Computed values

With HSE06 on r²SCAN+rVV10 geometries, we obtain for vacancy-compensated P21/c ZrO₂ with 6.25 cation% Al and 1.56% of the O sites empty (dopants filling adjacent cation layers in sequence, layer normal along c of the polar phase) (relaxed lattice, Zr₃₀Al₂O₆₃ simulation cell) (remark: not checked against measurements) an E − E_Pca2_1 of -53.9 meV per formula unit.
With ωB97X-D3(BJ), we obtain for the gas-phase oxidative addition of HF to the acetylacetonate complex Rh(C₂H₄)(acac), yielding the fluorine-bearing product RhH(C₂H₄)(acac)F (acac: acetylacetonate) (remark: a species has a lower, rearranged form) a S(products) − S(reactants) at 298 K and 1 bar of -141.8 J/(mol K) and a zero-point energy difference (products minus reactants) of 6.5 kJ/mol.
Calculations on Be on Ga's site next to Si on Ga's site in β-Ga2O3 (C2/m) (charge 0, at a 4-fold site of Ga, C1 symmetry, local vibrational mode: the 4th highest of 4, mostly of atoms other than the defect's Si and Be) with r2SCAN (remark: may lie within the host's longitudinal optical band) yield a mode kinetic energy fraction on O at 1.67 Å from the defect Si atom (higher value of 2 such neighbors) of 0.33, a fraction of the mode's kinetic energy on an O atom 1.67 Å from the defect's Si (smaller fraction of 2 such atoms) of 0.23, a mode kinetic energy fraction on O at 1.64 Å from the defect's Si of 0.17, a mode kinetic energy fraction on O at 1.65 Å from the defect's Si of 0.16 and a mode kinetic energy fraction on the defect Be of 0.03.
With LAK on r²SCAN geometries, we obtain for a Zn atom (bonded to 4 O; 3.84 Å from the defect) at an O vacancy holding one H (charge +1; as H on metal; the missing O was bonded to 3 In and 1 Zn; nearest metals In at 2.0 Å, Zn at 2.3 Å, In at 2.4 Å, In at 2.5 Å and Zn at 2.8 Å) in amorphous phase of In-Ga-Zn-O with 2:1:3 cation stoichiometry (remark: such values missed their lab check; a learned potential made the glass) a ⁶⁷Zn quadrupole coupling C_Q (eQV_zz/h) of 44.6 MHz.
With RPBE//r²SCAN+rVV10, we obtain for the removal of one surface atom as IrF4(g) on Ir(100) surface carrying 27.2 adsorbed fluorine atoms per nm², with no termination before adsorption (in-plane supercell area: 1.18 nm2) (remark: not checked against measurements; a rebuilt layer, which a real surface needn't reach; an upper bound) a lowest-energy removal cost among the sites examined, any ligands taken off the surface of -0.18 eV.
With LAK on r²SCAN geometries, we obtain for BAs (F-43m) at 3.12% Sn occupancy of the B site (1.1×10²¹ Sn atoms per cm³) (neutral dopants arranged periodically, fixed undoped r2SCAN cell, without spin-orbit interaction) (remark: not checked against measurements) a no. of mobile electrons per dopant atom of 1.
With RPBE on r²SCAN geometries, we obtain for the point defect Siᵢ in VN (P-6m2, No. 187) (remark: not checked against measurements) an E_sol(Si) vs. bulk Si of 7.79 eV.
With HSE06 ΔSCF on r²SCAN+rVV10 geometries, we obtain for a Si atom (in C3H10NSi; bonded to N and 3 C) of reacted SiMe3(NHSiMe3) (split into C3H10NSi (on Hf) and C3H9Si (on O)) on bare monoclinic HfO2(001) (coverage 0.95 per nm²) (remark: its lab check passed, but had no case like this; the surface is metastable, as it has a lower form; other products may be lower) a Si 2p3/2 core ionization energy (relative to the vacuum level of the surface with no adsorbate, calibrated using one experimental peak) of 105.75 eV.
With r²SCAN ΔSCF on HSE06 geometries, we obtain for an O atom (bonded to 3 Al at 1.76 to 1.79 Å; 4.6 Å from the defect's centre; 3.4 Å into the amorphous Al2O3 from the interface) at an O vacancy (charge 0; 5.1 Å into the amorphous Al2O3 from the interface) in a stack of amorphous HfO2 on amorphous Al2O3 (remark: atoms' shifts narrowly missed their lab check; one small model of the interface) an O 1s CLS vs. mean BE inside defect-free a-Al₂O₃ of -0.19 eV.
With LAK on r²SCAN geometries, we obtain for a Ga atom (bonded to 4 O; 3.31 Å from the defect) at an O vacancy (charge 0; the missing O was bonded to 3 Ga; nearest metals Ga at 1.4 Å, Ga at 2.2 Å, Ga at 2.8 Å, Zn at 3.3 Å and Ga at 3.3 Å) in amorphous Ga-Zn oxide (Ga:Zn = 2:1) (remark: such values missed their lab check; a learned potential made the glass) a ⁷¹Ga quadrupolar coupling constant C_Q of -13.6 MHz.
With HSE06, we obtain for Pt on Ga's site in zinc-blende GaP (F-43m) (net spin 1 μB at charge -2 and 0 μB at charge -3) a mass-weighted atomic displacement between the relaxed -2 and -3 charge states of 2.47 amu^½ Å and a ΔR_max between charge states -2 and -3 of 0.11 Å.
With r2SCAN, we obtain for Ge at the Σ13 (510)[001] STGB in bcc Mo (minimum-energy interstitial configuration, one solute per 0.76 nm²) (remark: this method missed its lab check) an impurity segregation energy with respect to the substitutional position in bulk Mo (negative = attractive) of -0.67 eV.
With optB88-vdW//rev-vdW-DF2, we obtain for the reaction HfCp2(NH)* + H* → HfCp(NH)* + CpH* on Hf/N-terminated HfN(100) (remark: the same calculation in rev-vdW-DF2 missed its lab check; an adsorbate's ring lies on the surface, and has nearly left its metal; the saddle is only one stage's, and another may be higher; the barrier may be far too high, as the path may not begin at the reactant's lowest pose; DFT didn't follow the whole path) an Ea relative to separately adsorbed reactants of 2.01 eV.
With r2SCAN, we obtain for wurtzite GaN with 16.7% Ca and 16.7% Si on the cation sublattice ((0001) film, 0% epitaxial strain, one Ga₃₂Ca₈Si₈N₄₈ SQS supercell, single-domain state) (remark: not checked against measurements) a piezoelectric stress constant e33 of 0.59 C m⁻², a piezoelectric stress constant e31 of -0.45 C m⁻², a piezoelectric stress constant e15 of -0.29 C m⁻² and an e31,f piezoelectric coefficient of a substrate-clamped film of -0.65 C m⁻².
With r2SCAN, we obtain for Cᵢ diffusion in NiSi (Pnma, No. 62) (rate-limiting transition state for 3D diffusion, C with 3 Si and 3 Ni neighbors) a minimum C-Si distance of 1.79 Å, a minimum C-Ni distance of 2.05 Å, a distance from C to the nearest ideal Si lattice site of 1.36 Å and a C jump distance of 1.60 Å.
With HISS, we obtain for N replacing O, plus added H, near the interface of an amorphous HfO₂ layer on amorphous InGa₃Zn₂O₈ (2.3 angstroms inside the InGa₃Zn₂O₈ (amorphous) from interface 1) (remark: one site in one model; includes a wider rearrangement of the stack; its depth differs with its charge; the passivant doesn't stay bonded at the defect; not checked against measurements) an energy released on binding a free H atom, with the defect in charge state +5 both before and after of 4.51 eV, an energy released on binding a free H atom, with the defect in charge state +4 both before and after of 2.95 eV, a hydrogen binding energy (positive when bound, relative to the free atom) for EF at the top of the valence band of amorphous InGa₃Zn₂O₈ of 5.74 eV and a dissociation energy for release of a free H atom, EF at midgap of a-InGa₃Zn₂O₈ of 3.96 eV.
With r²SCAN+rVV10, we obtain for a shorted capacitor of wurtzite Al0.67Sc0.33N (0001) between Ti-ended TiN(111) electrodes (8 cation planes thick, ordered alloy with zigzag chains of the rarer cation, rock-salt TiN strained to fit the film, abrupt single-domain model, with Pt in place of the metal of the electrode's first plane at its top interface, polarized toward the top interface) (remark: not checked against measurements) a bulk ⟨Δz⟩ (mean out-of-plane polar cation–anion offset) of 0.50 Å.
With r²SCAN+rVV10, we obtain for Hf₀.₅Zr₀.₅O₂:(Al,V) in the polar Pca2₁ phase, on 9.38% and 9.38% of cation sites respectively (fully relaxed, single Hf₁₃Zr₁₃Al₃V₃O₆₄ SQS) (remark: not checked against measurements) a BH of 150 GPa and a Hill shear modulus, GH of 72 GPa.
Calculations on an O atom (bonded to 3 In and 1 Zn; to 3 In without the defect; 3.91 Å from the defect) at an O vacancy holding one H (charge +1; as H on metal; the missing O was bonded to 2 In and 2 Zn; nearest metals Zn at 1.5 Å, In at 2.2 Å, In at 2.3 Å, Zn at 2.3 Å and Zn at 3.4 Å) in amorphous phase of In-Ga-Zn-O with 3:1:1 cation stoichiometry with HSE06 on r²SCAN geometries (remark: such values missed their lab check; a learned potential made the glass; the sign means little, as η is near 1) yield a ¹⁷O quadrupole coupling C_Q (eQV_zz/h) of -2.12 MHz.
Calculations on the (V_C + P_Si) complex in 4H-SiC (P6₃mc, No. 186) (quasi-cubic (k) C and Si sites, total magnetic moment 0 μ_B for q = +1 and 1 μ_B for q = 0, metastable configuration for q = +1) with DD-r²SCAN + one-dimensional multiphonon theory with HSE06 coupling (remark: the carrier changes its orbital on the way; from an extrapolated curve; other routes probably dominate; such values missed their lab check badly, and real capture can be far faster) yield an electron capture cross section by direct multiphonon emission at room temperature for the defect in charge state +1 of 2.7e-18 cm².
With PBEsol on HSE06 geometries, we obtain for In on Si's site next to interstitial Co in diamond cubic Si (Fd-3m) (charge 0, spin 1, about C3v symmetry, nucleus: Si with 4 Si at 2.36 to 2.39 Å and 1 Co at 2.73 Å, 2.73 Å from the atom with the most spin, mean of 3 alike) a site spin magnetisation (Voronoi-cell integration) of 0.001 electrons.
Calculations on CoAl (Pm-3m, No. 221) (under [110] uniaxial tensile stress) with r2SCAN (remark: run without spin, though a magnetic state lies lower at the highest stress; past the first instability in r2SCAN) yield a true stress in tension at 12.5% strain of 32.0 GPa, a true stress in tension at 15% strain of 35.2 GPa, a true stress in tension at 17.5% strain of 37.6 GPa, a true stress in tension at 20% strain of 39.2 GPa, a true stress in tension at 22.5% strain of 40.0 GPa and a true stress in tension at 25% strain of 40.3 GPa.
Experiment gives MoCo2B4 (Immm) a = 3.013, b = 3.072, c = 12.524 Å (single crystal, 293 K, single-crystal X-ray diffraction, on the paper's own axes). Calculations on MoCo₂B₄ (Immm, No. 71) with RPBE yield an a-axis lattice constant of 3.0401 Å, a unit cell dimension b of 3.0822 Å and a length of lattice vector c of 12.5071 Å.
Calculations on the point defect Rhᵢ in GaAs (global-minimum configuration found for each charge state) with HSE06 yield a lowest principal elastic dipole moment at charge -1 and EF = Ev (positive sign: defect expands the lattice) of 4.5 eV, a middle principal elastic dipole moment at charge -1, Fermi level at VBM (sign convention: positive expands the crystal) of 4.5 eV and a largest principal elastic dipole component, q = -1, Fermi level referenced to and set at the VBM (positive sign for lattice dilation) of 5.4 eV.
With PBEsol, we obtain for N diffusion along the coincidence interface of Ru(0001) with β-Si3N4(0001) (matched at 25:3 surface cells, rotated by 30°, Si3N4 strained by 2.6% and 2.6%) (remark: the same calculation in r2SCAN missed its lab check; an idealized interface) an energy of the segregated solute minus that at its most stable site in bulk Ru of -2.04 eV.
Calculations on the C_Si defect near the polar-face SiO₂/4H-SiC interface (2.3 Å inside the a-SiO₂ layer, measured from interface 2 with the C-face (000-1) of 4H-SiC, site bonded to 4 O atoms) with HSE06 (remark: one site in one model; includes a wider rearrangement of the stack; involves a charge that breaks a bond of the interface's own; not converged with the cell's size; this method missed its lab check) yield an effective U for charge state 0 of 3.07 eV and an effective U for charge state -1 of -0.47 eV.
With PBEsol on r²SCAN geometries, we obtain for the point defect Naᵢ in Ta₄N₃ (I4/mmm, No. 139) (NaCl-derived structure with ordered structural vacancies) (remark: not checked against measurements) an E_sol(Na) vs. bulk Na of 8.68 eV.
Calculations on a vacancy of O next to a vacancy of O in α-Al2O3 (R-3c) (net spin 1 μB at charge +3 and 0 μB at charge +2) with HSE06 (remark: one charge is never the lowest (negative U); a lower electronic state was found; the pair isn't bound at some charges; such barriers missed their lab check, and real ones can be far lower) yield a classical hole-capture energy barrier from the crossing of the configuration-coordinate curves, initial charge +2 of 0.32 eV and a Marcus barrier height for hole trapping at the defect with charge +2 of 0.30 eV.
With LDA, we obtain for wurtzite GaN with 8.33% Zn and 8.33% Zr on the cation sublattice ((0001) film, +2% biaxial strain, one Ga₄₀Zn₄Zr₄N₄₈ SQS) (remark: not checked against measurements) a static dielectric constant perpendicular to c at fixed strain of 11.26 and a static relative permittivity εr along c at constant strain of 14.17.
With rev-vdW-DF2, we obtain for the reaction AlH(iPr-amd)* → Al(iPr-amd)* + H* on Al-terminated NiAl(100) (iPr-amd: N,N'-diisopropylacetamidinate) (remark: this method missed its lab check) a forward activation barrier from the adsorbed reactant of 1.20 eV.
With LAK on r²SCAN geometries, we obtain for an O atom (bonded to 2 In and 2 Zn; 3.03 Å from the defect) at an O vacancy (charge +2; the missing O was bonded to 3 In; nearest metals In at 2.1 Å, In at 2.5 Å, In at 2.8 Å, Zn at 3.0 Å and Zn at 3.3 Å) in indium zinc oxide (amorphous, 2 In per 1 Zn) (remark: such values missed their lab check; a learned potential made the glass; includes a lasting rearrangement of the glass) a ¹⁷O quadrupole coupling C_Q (eQV_zz/h) of 3.27 MHz.
With rev-vdW-DF2, we obtain for an ordered monolayer of the carboxylic acid C5H10O2 (R-COOH → RCOO* + ½ H2, R = butyl) on clean Ni(111) single-crystal surface (coverage 4.81 molecules nm⁻², 1 per surface cell) (remark: this kind of calculation missed its lab check; such tilts were far too large) an off-normal tilt of the molecular chains of 37 deg.